Calculations on a vanadium-on-antimony substitution in famatinite Cu₃SbS₄ (1 in 4) with r²SCAN (remark: doubtful: the average over energy may be far from the value at the Fermi level itself, and can even change the other way) yield an electronic DOS in a window of about ±0.4 eV centered on the Fermi energy of 0.283 states/eV per atom. Calculations on Ag substituting for Mg in Mg4CuGa in I422 (1 in 16) with r²SCAN yield an electronic DOS in a window of about ±0.4 eV centered on the Fermi energy of 0.339 states/eV per atom. Calculations on Zr₂Ti₅N₇ in R-3m with GGA-PBEsol yield an electronic DOS in a window of about ±0.4 eV centered on the Fermi energy of 0.388 states/eV per atom. With rMS-RPBEl, we obtain for a neutral Sn vacancy in Sr2Zn6Sn3 in P31m (33-atom cell) an electronic DOS in a window of about ±0.4 eV centered on the Fermi energy of 0.312 states/eV per atom. With r2SCAN-L, we obtain for Mg10NiRh7Bi2 in Imm2 (middle pair) an electronic DOS in a window of about ±0.4 eV centered on the Fermi energy of 0.488 states/eV per atom. Calculations on YScAl₄ in F-43m with HSE yield an electronic DOS in a window of about ±0.4 eV centered on the Fermi energy of 0.436 states/eV per atom. Calculations on a gallium-on-silicon substitution (next to 10 Ni) in CoNi₇Si₂Ge₂ in Pm (1 in 4) with rev-vdW-DF2 yield an electronic DOS in a window of about ±0.4 eV centered on the Fermi energy of 0.480 states/eV per atom. Calculations on Ta₆Nb₅ in C2/m with vdW-DF3-opt2 yield an electronic DOS in a window of about ±0.4 eV centered on the Fermi energy of 1.374 states/eV per atom. With r²SCAN, we obtain for Zr7C2N5 in C2/m an electronic DOS in a window of about ±0.4 eV centered on the Fermi energy of 0.267 states/eV per atom. With HSE, we obtain for δ′-NbN in P63/mmc an electronic DOS in a window of about ±0.4 eV centered on the Fermi energy of 0.140 states/eV per atom. Calculations on SrAuO₂ in R-3m with HSE yield an electronic DOS in a window of about ±0.4 eV centered on the Fermi energy of 1.069 states/eV per atom. With HSE, we obtain for Mn substituting for Ti (16-fold site) in Ti4Ni2O in Fd-3m (1 in 16) an electronic DOS in a window of about ±0.4 eV centered on the Fermi energy of 0.323 states/eV per atom, an electron spin polarization in an energy window around E_F of 19.85 %, a total spin magnetic moment of the cell of 16.15 μ_B and a maximum site-projected spin moment of 4.106 μ_B. Calculations on neutral antisite silver on the bismuth sublattice in La₂AgBi in P4/mmm (32-atom cell) with r2SCAN+SOC yield an electronic DOS in a window of about ±0.4 eV centered on the Fermi energy of 0.905 states/eV per atom. With WC, we obtain for Heusler Mn2VAl in Fm-3m (remark: doubtful) an electronic DOS in a window of about ±0.4 eV centered on the Fermi energy of 0.691 states/eV per atom, an electron spin polarization in an energy window around E_F of -76.15 % and a maximum site-projected spin moment of 1.312 μ_B. When it is measured, the ordered moment is 1.5 μB (for Mn, give or take 0.3, by neutron diffraction). Calculations on an antimony-on-chromium substitution in WCr₄Ga in F-43m (1 in 16) with GGA-PBEsol yield an electronic DOS in a window of about ±0.4 eV centered on the Fermi energy of 0.700 states/eV per atom. With WC, we obtain for La₂ZnCdSi₂ in C2 an electronic DOS in a window of about ±0.4 eV centered on the Fermi energy of 0.659 states/eV per atom. With GGA-PBEsol, we obtain for ZrPtPd₄ in F-43m an electronic DOS in a window of about ±0.4 eV centered on the Fermi energy of 0.664 states/eV per atom, a polycrystalline shear modulus in the Voigt-Reuss-Hill approximation of 80.81 GPa, an isotropic Young's modulus in the Voigt–Reuss–Hill (VRH) scheme of 214.2 GPa, a second-order elastic constant C11 of 299.9 GPa, a second-order elastic constant C12 of 157.1 GPa and a second-order elastic constant C44 of 87.77 GPa. With r²SCAN, we obtain for neutral antisite cobalt on the platinum sublattice in CrCoPt₂ in P4/mmm (32-atom cell) an electronic DOS in a window of about ±0.4 eV centered on the Fermi energy of 0.820 states/eV per atom, an electron spin polarization in an energy window around E_F of 24.25 %, a total spin magnetic moment of the cell of 44.47 μ_B and a maximum site-projected spin moment of 3.145 μ_B. With SG4, we obtain for Au substituting for Ag (next to 2 Ag, 4 Cu, 2 In and 3 Sn) in Ag3Cu2InSn2 in Pm (1 in 12) an electronic DOS in a window of about ±0.4 eV centered on the Fermi energy of 0.328 states/eV per atom. Calculations on W3MoSi8 in P4/mmm with HSE yield an electronic DOS in a window of about ±0.4 eV centered on the Fermi energy of 0.068 states/eV per atom. Calculations on a zirconium-on-chromium substitution in TiCr₂ in Fd-3m (1 in 16) with SG4 yield an electronic DOS in a window of about ±0.4 eV centered on the Fermi energy of 0.811 states/eV per atom. With HSE, we obtain for a cerium-on-yttrium substitution in tetragonal YSi₂ (1 in 10) an electronic DOS in a window of about ±0.4 eV centered on the Fermi energy of 0.389 states/eV per atom. Calculations on a neutral Nb-on-Mo antisite in NbWMo2Si8 in I4/mmm (24-atom cell) with r²SCAN yield an electronic DOS in a window of about ±0.4 eV centered on the Fermi energy of 0.244 states/eV per atom. With GGA-PBEsol, we obtain for a niobium-on-zirconium substitution in ZrIr₅P in P4/mmm (1 in 4) an electronic DOS in a window of about ±0.4 eV centered on the Fermi energy of 0.549 states/eV per atom.